Simulation summary

tetragonal Os2TaEr (P4/mmm, no. 123) was studied in r2SCAN meta-GGA, where its volume equals 17.4 Å³ per atom.

Within r2SCAN+rVV10, orthorhombic NiS2 (Pbca, no. 61) (spin-unpolarized) is found to have a volume of 16.1 Å³ per atom. In the lab, NiS2 (Pa-3) shows a volume of 15.24 Å³/atom (135 K, diffraction).